Calculated properties

* AsPN2F4 in Cm: PET-MAD-S 1.6+D3(BJ) (machine-learned potential) volume 14.0 Å^3/atom
* SrAsFeSnO6 in R3: PET-OMat-S (machine-learned potential) min. optical phonon freq. at Γ (imag. as negative) 65.43 1/cm
* rhombohedral WS2, uniaxial [11-20] strain of +0.8%: PBE+D3(BJ) average strain perpendicular to the loading direction -0.166 %
* intermetallic TaW3 in Ama2: LDA (VWN) average DOS within approximately ±0.2 eV of the Fermi level 0.645 states/eV per atom
* InAl6P2Sb5 in R3m, in the InGa6P2Sb5 lattice: DFT (PBEsol) nearest-neighbor distance averaged over all atoms 2.547 Å, average distance from the Al site to its 4 nearest neighbors 2.577 Å
* InBNAs in P-6m2, at 0.5 GPa: PBE+D4 (remark: doubtful: the k-points may have missed a band edge, or a crossing of bands) calculated energy band gap 0.15 eV
* iron boride (FeB2) in Pnma, -2% equibiaxial strain in (010): BLYP calculated Eg^dir 0.591 eV
* NaLi2F3 in Immm, at 3 GPa: DFT (PBEsol) volume 9.2 Å^3/atom
* NiAs-type SnCu in P63/mmc, uniaxial [0001] strain of +1.5%: DFT (PBEsol) volume 18.5 Å^3/atom; vs measured: unstrained SnCu (P63/mmc): volume 19.33 Å³/atom (diffraction)
* Si2CGe in R3m, uniaxial [0001] strain of +0.5%: DFT (PBEsol) average DOS within approximately ±0.2 eV of the Fermi level 0.225 states/eV per atom
* hafnium tungsten nitride (HfWN2) in Imm2: DFT (PBE) D_calc 14.69 g/cm^3, nearest-neighbor distance averaged over all atoms 2.214 Å, lattice parameter along the a axis 2.963 Å, b-axis lattice constant 11.73 Å, unit-cell parameter c 5.079 Å, average distance from the W site to its 6 nearest neighbors 2.230 Å
* intermetallic Ti2TaAlRu4 in P4/mmm: PET-OMat-S (machine-learned potential) elastic tensor component C44 98.35 GPa, isotropic Poisson ratio (VRH) 0.276, polycrystalline longitudinal sound velocity 6.005 km s⁻¹, polycrystalline shear wave velocity 3.340 km s⁻¹, θD^el 451.6 K
* Ti3Se5Te in P3m1: PBE+D3(BJ) volume 21.2 Å^3/atom
* BaCaMgTeO6 in F-43m, in the BaSrMgTeO6 lattice: r2SCAN meta-GGA effective mass of electrons 0.38 m₀
* hafnium ruthenium nitride (Hf3RuN4) in R-3m: vdW-DF-cx average DOS within approximately ±0.2 eV of the Fermi level 0.231 states/eV per atom
* GaInO3 in R3m: DFT (PBEsol) (remark: without LO-TO splitting) ω_max(Γ) 633 1/cm